Calculated properties

Rh3Th (Pm-3m, no. 221) / vdW-DF-cx / lattice constant a: 4.081 Å; vs expt.: a = 4.139 Å (Cu3Au type)
α-manganese(II) molybdate (C2/m, no. 12) / PBE / lattice constant a: 10.539 Å / lattice constant b: 9.567 Å / lattice constant c: 7.164 Å / cell angle β: 106.26 degrees; vs expt.: a = 10.469, b = 9.516, c = 7.143 Å (single crystal, single-crystal X-ray diffraction, on the paper's own axes)
B1 lanthanum mononitride / optB86b-vdW / lattice constant a: 5.278 Å; vs expt.: a = 5.3 Å (NaCl type)
ordoñezite (zinc antimonate) / HSEsol / lattice constant a: 4.643 Å / lattice constant c: 9.212 Å; vs expt.: a = 4.66, c = 9.24 Å (tetragonal)
scheelite-type zirconium orthogermanate / vdW-DF3-opt2 / lattice constant a: 4.887 Å / lattice constant c: 10.598 Å; vs expt.: a = 4.871, c = 10.57 Å (scheelite)
cubic BaZrO3 (Pm-3m) / r²SCAN / lattice constant a: 4.206 Å; vs expt.: a = 4.193 Å (cubic perovskite)
half-Heusler LuPtBi (F-43m) / AM05 / lattice constant a: 6.582 Å; vs expt.: a = 6.586 Å (295 K, powder X-ray diffraction refinement)
B2 RhAl (Pm-3m) / OFR2 / lattice constant a: 2.973 Å; vs expt.: a = 2.98 Å (CsCl type)
galenobismutite (Bi2PbS4) / r2SCAN+D4 / lattice constant a: 11.976 Å / lattice constant b: 4.052 Å / lattice constant c: 14.622 Å; vs expt.: a = 11.802, b = 4.076, c = 14.569 Å (diffraction, on the paper's own axes)
V6O13 (C2/m) / LDA / lattice constant a: 11.715 Å / lattice constant b: 3.610 Å / lattice constant c: 9.891 Å / cell angle β: 100.88 degrees; vs expt.: a = 11.922, b = 3.68, c = 10.138 Å (on the paper's own axes)
Cu3PS4 (copper(I) tetrathiophosphate) (Pmn21, no. 31) / r2SCAN+rVV10 / lattice constant a: 7.185 Å / lattice constant b: 6.264 Å / lattice constant c: 6.019 Å; vs expt.: a = 7.289, b = 6.334, c = 6.083 Å (single crystal, 296 K, single-crystal XRD, on the paper's own axes)
Rh3Ti (Pm-3m, no. 221) / MS2 / lattice constant a: 3.809 Å; vs expt.: a = 3.823 Å (73 to 80 at% Rh, annealed 1500 C)
F6GdK3 (P21/c, no. 14) / B3LYP / lattice constant a: 6.421 Å / lattice constant b: 6.681 Å / lattice constant c: 11.123 Å / cell angle β: 123.96 degrees; vs expt.: a = 6.376, b = 6.592 Å (single crystal, single-crystal X-ray diffraction, on the paper's own axes)
niter (nitrate of potash) / HSEsol / lattice constant a: 6.337 Å / lattice constant b: 5.376 Å / lattice constant c: 9.117 Å; vs expt.: a = 5.41 Å (oP20, on the paper's own axes)
rock-salt indium(II) telluride / r2SCAN+D3 / lattice constant a: 6.188 Å; vs expt.: a = 6.16 Å (NaCl type, made at high pressure and temperature)
In2Te3 (diindium tritelluride) (Imm2, no. 44) / vdW-DF2 / lattice constant a: 4.597 Å / lattice constant b: 13.780 Å / lattice constant c: 6.522 Å